When Mo₂RuNi intermetallic [Pmm2, #25] is calculated with HISS, the cell volume per atom is 13.5 Å³/atom.

We ran HSE12s+SOC on PdPbF₆ (palladium lead fluoride) [R-3, #148] (remark: doubtful: it relaxed to a cell whose proportions differ from the given one's by over 8%) and found that its cell volume per atom is 19.2 Å³/atom.

We ran DFT-LDA on MoPt₂ intermetallic [Immm, #71] and found that its cell volume per atom is 14.6 Å³/atom. In experiments on it, the volume is 15.06 Å³/atom (diffraction).

We ran GFN1-xTB (tight binding) on In4NP2As [P-4m2] and found that its cell volume per atom is 24.3 Å³/atom.

We ran r²SCAN on AlAsGa₄Sb₄ [I-4m2, #119] and found that its cell volume per atom is 27.7 Å³/atom.

We ran MACE-MPA-0 (machine-learned potential) on CaZnOS [P63mc] and found that its cell volume per atom is 17.7 Å³/atom.

We ran GGA-PBEsol on In₆AlP₇ (indium aluminum phosphide) [R3m, #160] and found that its cell volume per atom is 24.6 Å³/atom.

When CuAgP (copper silver phosphide) [F-43m, #216] is calculated with GGA-PBEsol, the cell volume per atom is 15.6 Å³/atom.

We ran N12 on HfTiVSi₆ (hafnium titanium vanadium silicide) [Cm, #8] and found that its cell volume per atom is 14.1 Å³/atom.

When CoNiGe4 [R-3m] is calculated with GGA-PBEsol, the cell volume per atom is 14.8 Å³/atom.

We ran PET-OMat-S (machine-learned potential) on rock-salt MgSe [Fm-3m] (-3% uniaxial strain along [111]) and found that its cell volume per atom is 20.5 Å³/atom.

When LaGaAl intermetallic [C2/m, #12] is calculated with GGA-PBEsol, the cell volume per atom is 22.5 Å³/atom.

When Co4RuWSi4 [Cmmm] is calculated with MACE-MPA-0 (machine-learned potential), the cell volume per atom is 12.0 Å³/atom.

When SrTa₂S₆ (strontium tantalum sulfide) [P-31m, #162] is calculated with GGA-PBEsol, the cell volume per atom is 24.2 Å³/atom.

We ran optB88-vdW on MgZrRu4 [F-43m] and found that its cell volume per atom is 16.4 Å³/atom.

We ran r²SCAN on LaSeF (lanthanum fluoride selenide) [R-3m, #166] and found that its cell volume per atom is 25.2 Å³/atom.

When Sn₂Cd₂ZnTe₅ (tin cadmium zinc telluride) [R3m, #160] is calculated with r²SCAN+D3(BJ)-ATM, the cell volume per atom is 37.0 Å³/atom.

We ran r²SCAN on wurtzite boron nitride (under uniaxial strain of -2.4% in the [1-100] direction) and found that its cell volume per atom is 5.8 Å³/atom. In the lab, unstrained BN (F-43m) shows a volume of 5.91 Å³/atom (diffraction).

We ran GGA-PBEsol on ZrNiSi2 [P4/nmm] and found that its cell volume per atom is 14.8 Å³/atom.

When HfNbSe₃Te [P3m1, #156] is calculated with rVV10, the cell volume per atom is 25.4 Å³/atom.

We ran Stillinger-Weber (force field) on CdHgSe₂ (cadmium mercury selenide) [R3m, #160] and found that its cell volume per atom is 27.9 Å³/atom.

When Al₃As₃GaP [Amm2, #38] ((001) biaxial strain, ε = +3%) is calculated with GFN1-xTB (tight binding), the cell volume per atom is 22.5 Å³/atom.

We ran r²SCAN on AlGaPSb [Pmc2₁, #26] and found that its cell volume per atom is 24.5 Å³/atom.

When Mg₅SSe₄ [Immm, #71] (under an applied pressure of 4 GPa) is calculated with r²SCAN-L, the cell volume per atom is 18.6 Å³/atom.